Simulation summary

optB88-vdW run on RuSi2 [Fm-3m], in the CoSi2 lattice (remark: without LO-TO splitting) finished: top optical phonon = 370 cm⁻¹
GGA-PBE run on ceria (CeO2), +1.5% [111] uniaxial strain (remark: without LO-TO splitting) finished: top optical phonon = 414 cm⁻¹ [experimental value: unstrained CeO2 (cubic fluorite, Fm-3m): highest zone-centre phonon = 464 cm⁻¹ (ceramic, 300 K, Raman scattering)]
GGA-PBEsol run on tetragonal HfO2, external pressure of 4 GPa (remark: without LO-TO splitting) finished: top optical phonon = 684 cm⁻¹ [experimental value: HfO2 (monoclinic, P21/c) at ambient pressure: highest zone-centre phonon = 774 cm⁻¹ (highest Raman-active mode, Raman spectroscopy)]
PBE+D3(BJ) run on PtSb2 [P-3m1] (remark: without LO-TO splitting) finished: top optical phonon = 153 cm⁻¹ [experimental value: PtSb2 (Pa-3): highest zone-centre phonon = 202 cm⁻¹ (single crystal, 295 K, far-infrared reflectivity)]
PET-MAD-S 1.6 (machine-learned potential) run on SiGe5P8 [Pm] (remark: without LO-TO splitting) finished: top optical phonon = 508 cm⁻¹
PET-OMat-S (machine-learned potential) run on MnFe2CoPt2 [P2/m] (remark: without LO-TO splitting) finished: top optical phonon = 262 cm⁻¹
MACE-MPA-0 (machine-learned potential) run on VC [P-6m2], (0001) in-plane biaxial strain of -2% (remark: without LO-TO splitting) finished: top optical phonon = 512 cm⁻¹
GGA-PBEsol run on α-cristobalite SiO2 [P41212], +3.6% equibiaxial strain in (001), other strain components zero (remark: without LO-TO splitting) finished: top optical phonon = 1195 cm⁻¹ [experimental value: unstrained SiO2 (P41212): highest zone-centre phonon = 1196 cm⁻¹ (powder, infrared spectroscopy)]